First-principles data

Q: What does r²SCAN+rVV10 give for trigonal AlGaInPt2 [P3m1]?
A: The ρ_calc is 11.61 g cm⁻³, the energy above the convex hull of competing phases is 75 meV/atom, the cohesive energy is 5.06 eV atom⁻¹ and the electronic DOS g(EF) is 0.18 per eV per atom.

Task: estimate the DFT-r2SCAN result for tetragonal AsSc2 [I4/mmm].
Answer: ρ_calc 4.57 g cm⁻³, cohesive energy 4.72 eV atom⁻¹ and electronic DOS g(EF) 0.854 per eV per atom

Task: estimate the DFT-HSE06 result for tetragonal GeIn2N4Zn [P-4].
Answer: calculated VBM–CBM gap 1.13 eV

Task: estimate the r²SCAN+rVV10 result for triclinic GdHg10LiS8Se4 [P1] (remark: the magnetic order is undecided).
Answer: magnetic moment 0.29 μB per atom

Q: What does DFT-HSE06 give for CsCl-type caesium bromide?
A: The calculated min. direct gap is 5.78 eV.
In the lab, CsBr (Pm-3m) shows a band gap of 7.18 eV.

Task: estimate the DFT-r2SCAN result for orthorhombic Ag2Ca5Sn4 [Pbam].
Answer: modulus of rigidity (G) 24 GPa and Young's modulus 60 GPa

Q: What does r²SCAN+rVV10 give for alpha-Bi4Rh?
A: The formation energy is -0.14 eV atom⁻¹.

Q: What does r²SCAN+rVV10 give for wurtzite indium monophosphide [P63mc]?
A: The atomic volume is 25.5 Å^3/atom.
In experiments on InP (F-43m), the volume is 25.27 Å³/atom (diffraction).

Task: estimate the r²SCAN+rVV10 result for rhombohedral In2SSe2 [R-3m].
Answer: formation energy -0.67 eV atom⁻¹

Q: What does r²SCAN+rVV10 give for alpha-bismuth tetratitanate?
A: The magnetic moment is 0.00 μB per atom.

Q: What does r²SCAN+rVV10 give for rhombohedral Cu5Sb2Sn6 [R-3m]?
A: The atomic volume is 20.8 Å^3/atom.

Q: What does DFT-HSE06 give for BaSiTeO6 [P312]?
A: The calculated min. direct gap is 5.55 eV.

Q: What does r²SCAN+U give for CaFe2(PO4)2(OH) [Pbam]?
A: The ρ_calc is 3.59 g cm⁻³ and the energy above the convex hull of competing phases is -5 meV/atom.
In the lab, it shows a density of 3.615 g/cm³ (melonjosephite, X-ray cell).

Q: What does DFT-r2SCAN give for monoclinic AsHfRbSe [P21/m]?
A: The ρ_calc is 6.35 g cm⁻³ and the cohesive energy is 4.38 eV atom⁻¹.

Q: What does r²SCAN+rVV10 give for the alpha-oxovanadium(IV) sulfate (001) surface?
A: The ionisation potential from a semi-local functional is 7.45 eV and the EA (semi-local DFT) is 5.85 eV.

Task: estimate the HSEsol result for cubic BaKMoO6Sc [F-43m].
Answer: calculated min. direct gap 3.11 eV, ρ_calc 5.36 g cm⁻³ and energy above the convex hull of competing phases 36 meV/atom